* trigonal ordered Si0.5Ge0.5 in P3m1, uniaxially strained by +2% along [0001]: r2SCAN volume 22 A^3/atom
* orthorhombic ZrPtSi2 in Pmc2_1, uniaxially strained by -1% along [010]: PBEsol volume 16 A^3/atom
* rhombohedral BiAlO3 in R-3: SevenNet-0+D3(BJ) (machine-learned potential) (remark: doubtful: it relaxed to a cell whose proportions differ from the given one's by over 8%) volume 13 A^3/atom
* trigonal NiPtCo in P3m1: SevenNet-0 (machine-learned potential) (remark: not the ground state) volume 13 A^3/atom
* cubic MnS2 in Pa-3, uniaxially strained by -1.5% along [111]: PBEsol volume 13 A^3/atom
* Ba2BiTaO6 in R-3, -2% biaxial strain in the (0001) plane: PBE volume 16 A^3/atom
* orthorhombic PbZrO3 in Amm2, at a pressure of 3 GPa: PET-OMat-S (machine-learned potential) volume 15 A^3/atom; vs observed: PbZrO3 (Amm2) at ambient pressure: volume = 14.36 Å³/atom (diffraction)
* monoclinic Ta2Nb2V2C5N in Pm, ε_biax = +1% in the (001) plane: PET-OMat-S (machine-learned potential) volume 11 A^3/atom
* CuGe2N3 in Cmc21, -2.4% biaxial strain in the (001) plane: PBE volume 11 A^3/atom
* NaBiZr2O6 in P4mm: PBE volume 15 A^3/atom
* Se5Te in C2, -3% biaxial strain in the (010) plane: SevenNet-l3i5+D3(BJ) (machine-learned potential) volume 26 A^3/atom
* open-framework Si (Si24): MACE-MPA-0 (machine-learned potential) volume 22 A^3/atom; vs observed: Si (Fd-3m): volume = 20.02 Å³/atom (diffraction)